GGA-PBEsol run on HfNbGaC (P-3m1) finished: volume per atom = 15.0 Å3/atom
GGA-PBEsol run on tetragonal ditungsten boride (I4/mcm, #140), under biaxial strain of +0.75% in the (110) plane finished: volume per atom = 12.2 Å3/atom; vs observed: unstrained W2B (I4/mcm): volume = 12.26 Å³/atom (diffraction)
HSE06 hybrid DFT run on orthorhombic GaAlNSb (Pmn21, #31) finished: volume per atom = 18.9 Å3/atom
rVV10 run on orthorhombic arsenic(III) fluoride (Pna21, #33), external pressure of 1.5 GPa finished: volume per atom = 14.1 Å3/atom
GGA-PBEsol run on tetragonal rubidium potassium lithium selenide RbKLi2Se2 (P4mm, #99) finished: volume per atom = 24.8 Å3/atom
r2SCAN+SOC run on tetragonal ZnIn2SiP4 (I-42m, #121) finished: volume per atom = 22.2 Å3/atom
r2SCAN meta-GGA run on stannite Cu2HgSnSe4 finished: volume per atom = 24.7 Å3/atom; vs observed: volume = 24.25 Å³/atom (diffraction)
GGA-PBEsol run on LaRuIn5 (P4/mmm) finished: volume per atom = 23.5 Å3/atom
GGA-PBEsol run on Ba2Ge (Fm-3m) finished: volume per atom = 40.4 Å3/atom; vs observed: Ba2Ge (Pnma): volume = 38.42 Å³/atom (diffraction)
r2SCAN meta-GGA run on Zr4BN3 (Pm-3m) finished: volume per atom = 12.6 Å3/atom
GGA-PBEsol run on cubic strontium aluminum iron oxide Sr6AlFeO2 (Fm-3m, #225), -1.5% [111] uniaxial strain finished: volume per atom = 26.0 Å3/atom
HSE06 hybrid DFT run on Sr6Ag3AlSn2 (C2), -1% uniaxial strain along [001] finished: volume per atom = 33.5 Å3/atom
GGA-PBEsol run on tetragonal palladium platinum silicide Pd5Pt3Si4 (I-42m, #121) finished: volume per atom = 15.1 Å3/atom
DFT-LDA run on InAl2PAs2 (Immm) finished: volume per atom = 18.5 Å3/atom
HSE06 hybrid DFT run on Be2SnSiAs4 (I-4), +1.6% biaxial strain in the (110) plane finished: volume per atom = 21.0 Å3/atom
SevenNet-0 (machine-learned potential) run on monoclinic La4S2TeSeH4 (C2/m, #12) finished: volume per atom = 19.6 Å3/atom
r2SCAN meta-GGA run on purple plague (AuAl2) (Fm-3m), -1.5% biaxial strain in the (111) plane finished: volume per atom = 17.8 Å3/atom; vs observed: unstrained AuAl2 (Fm-3m): volume = 18.00 Å³/atom (diffraction)
GGA-PBEsol run on tetragonal GaAl2As2Sb (I-4m2, #119), +1.5% [100] uniaxial strain finished: volume per atom = 25.1 Å3/atom
DFT-LDA run on indium(III) nitride finished: volume per atom = 14.9 Å3/atom; vs observed: volume = 15.39 Å³/atom (diffraction)
r2SCAN meta-GGA run on tetragonal GaAl2BN4 (I-42m, #121), external pressure of 3 GPa finished: volume per atom = 9.2 Å3/atom
r2SCAN+rVV10 run on tetragonal MoPt3 intermetallic (I4/mmm, #139) finished: volume per atom = 15.0 Å3/atom
r2SCAN meta-GGA run on orthorhombic sodium thallium bromide NaTl3Br4 (Cmmm, #65) finished: volume per atom = 34.8 Å3/atom
WC run on trigonal NbTi2SiC4 (P3m1, #156) finished: volume per atom = 12.7 Å3/atom
GGA-PBEsol run on tetragonal MgZrRuRh intermetallic (P4mm, #99) finished: volume per atom = 15.9 Å3/atom
r2SCAN-L run on zinc-blende cadmium selenide finished: volume per atom = 29.3 Å3/atom; vs observed: CdSe (P63mc): volume = 28.05 Å³/atom (diffraction)
SCAN+rVV10 run on InAl3P2Sb2 (Cm) finished: volume per atom = 25.6 Å3/atom
r2SCAN meta-GGA run on trigonal indium gallium aluminum phosphide InGa2Al3P6 (P3m1, #156) finished: volume per atom = 21.3 Å3/atom
r2SCAN meta-GGA run on orthorhombic Al2BP3 (Imm2, #44) finished: volume per atom = 17.3 Å3/atom
HSEsol run on monoclinic SiSn (Cm, #8), external pressure of 6 GPa finished: volume per atom = 24.3 Å3/atom
r2SCAN meta-GGA run on triclinic lithium telluride LiTe (P-1, #2) finished: volume per atom = 27.8 Å3/atom
r2SCAN+D3(BJ) run on triclinic NSe2O (P-1, #2), external pressure of 1 GPa finished: volume per atom = 18.3 Å3/atom
MACE-MPA-0 (machine-learned potential) run on rhombohedral magnesium mercury oxide Mg3HgO4 (R-3m, #166) finished: volume per atom = 10.9 Å3/atom